Computed values

formula  symmetry  lab value  method  cell volume per atom [A^3/atom]
MgHgSn2As4  I-4  -  HISS+SOC  27.4
SrIn2P2  No. 194  volume 25.86 Å³/atom (90 K, diffraction)  PET-OMat-S (machine-learned potential)  26.9